Simulation summary

Crystal	Symmetry	Case	Method	Calculated band gap [eV]	measured
Al1 Li1 Se2	#122	-	DFT-HSE06	3.94	Al1 Li1 Se2 (Pna21): band gap = 3.6 eV (powder, optical band gap)
Fe2 Ni5 Pt2	-	(100)-oriented film, about 12 Å thick (on the ordered crystal's own axes), with Pd for the outermost Ni	DFT-HSE06	0.00	-
Li5NBr2	Immm	(010) surface, 6.0 Å film	HISS	3.30	-
Cu1 Ni1 P2 Sr1 (100) surface	#119	10.0 Å film	DFT-HSE06	0.00	-